[DFT (PBEsol)] FeGe(OH)6 (P1) (remark: in the model cell's axes, which needn't be the real crystal's): elastic tensor component C11 = 177 GPa, elastic tensor component C12 = 45.8 GPa, elastic tensor component C13 = 49.0 GPa, elastic tensor component C33 = 192 GPa, elastic tensor component C44 = 42.3 GPa, elastic tensor component C66 = 47.8 GPa
[BLYP] B1 NaBr (remark: without LO-TO splitting): maximum zone-center phonon frequency (no LO-TO splitting) = 106 cm^-1 [measured: NaBr (Fm-3m): highest zone-centre phonon 135 cm⁻¹ (film, far-infrared transmission)]
[PBE+D3] LiCaAlF6 (P-31c): G_iso = 37.1 GPa, isotropic Young's modulus = 94.5 GPa, orientation-averaged Poisson's ratio = 0.275, elastic tensor component C11 = 118 GPa, elastic tensor component C12 = 43.1 GPa, elastic tensor component C13 = 50.6 GPa [measured: Young's modulus 96 GPa]
[HSE06+D3, Reuss's bound, as under hydrostatic pressure] delafossite PdCrO2: B0 = 190 GPa
[RPBE] monoclinic K3CdB5O10 (P21/c) (remark: it relaxed far from the starting structure): formation energy from the elements = -2.14 eV/atom
[r²SCAN0] tetragonal CaWO4 (I41/a): ω_max(Γ) with LO-TO splitting = 967 cm^-1
[PBE0] orthorhombic In4Te3 (Pnnm): mean atomic volume = 33.3 A^3/atom [measured: volume 31.62 Å³/atom (diffraction)]
[B3LYP] hexagonal CsMnBr3 (P63/mmc): Mn spin moment = 4.54 μ_B [measured: ordered moment 3.5 μB (CsNiCl3 type, for Mn, 4.5 K)]
[AM05] theta-Fe4Al13 (C2/m): mean atomic volume = 14.0 A^3/atom
[DFT (PBE)] orthorhombic Ba2BiInSe5 (Cmc21): mean atomic volume = 31.5 A^3/atom [measured: volume 30.29 Å³/atom (293 K, diffraction)]
[OFR2] full-Heusler Ni2TiSn: magnetization M = 0.00 Bohr magnetons per atom
[DFT (r2SCAN)] tetragonal BaMn2Sb2 (I4/mmm): formation energy from the elements = -0.75 eV/atom